First-principles data

| compound | symmetry | case | experimental value | functional | remark | result |
|---|---|---|---|---|---|---|
| AlYPd2 | P4/mmm | - | - | GGA-PBEsol | - | bulk modulus B0 121 GPa |
| ordered CdS0.5Se0.5 | P63mc | - | - | r²SCAN | without LO-TO splitting | highest Γ-point phonon frequency 288 cm^-1 |
| Cs2CaCd2S4 | C2/m | -1.2% uniaxial strain along [100] | - | HSE | - | computed energy gap 2.99 eV |
| B4 magnesium selenide | - | under uniaxial strain of +2.25% in the [1-100] direction | - | PET-OMat-S+D3(BJ) (machine-learned potential) | - | atomic volume 26.0 A^3/atom |
| Ti3Ir2In3 | P-62m | - | - | HISS | - | mean density of states in a window of roughly ±0.2 eV centred on EF 0.152 states/eV per atom |
| CaZn3O4 | P-43m | - | - | r²SCAN | - | electron effective mass m* 0.27 m_e |
| MoWTe4 | P-6m2 | 1 + 1 superlattice | - | DFT-LDA | doubtful | direction-averaged hole mass mh (harmonic mean) 1.159 m_e |
| MgHg4STe4 | I-4m2 | at 3 GPa | - | HSE | - | computed energy gap 0.66 eV |
| Pb3SiGe4 | Amm2 | - | - | N12 | - | mean density of states in a window of roughly ±0.2 eV centred on EF 0.208 states/eV per atom |
| CaMnSn | P4/nmm | - | - | r²SCAN | - | net spin moment 0.00 μ_B/atom |
| ScCuS2 | R-3m | - | ScCuS2 (P3m1): band gap 1.8 eV (optical absorption) | HSE | - | computed energy gap 2.33 eV |
| ZrRuSi2 | R-3m | - | - | SG4 | - | in-plane ρλ product 13.39 10⁻¹⁶ Ω m²; c-axis resistivity scaling figure of merit (ρ0λ) 19.16 10⁻¹⁶ Ω m² |
| Cd3Zn4Se7 | R3m | - | - | PET-OMat-S (machine-learned potential) | - | elastic constant C44 18.04 GPa; VRH Poisson's ratio 0.316; polycrystalline longitudinal sound velocity 3.832 km s⁻¹; polycrystalline transverse sound velocity 1.986 km s⁻¹; elastic Debye temperature θD 222.8 K |
| KAg2SbSe4 | I-42m | under biaxial strain of -1% in the (100) plane | - | r²SCAN | without LO-TO splitting | highest Γ-point phonon frequency 246 cm^-1 |
| Hf2NbCN | R3m | - | - | r²SCAN | - | atomic volume 13.7 A^3/atom |
| Li2ScTlS2Se2 | P1 | uniaxial strain ∥ [010]: -2.25%, transverse dimensions constant | - | GW (G0W0 from r2SCAN) | - | computed energy gap 3.05 eV |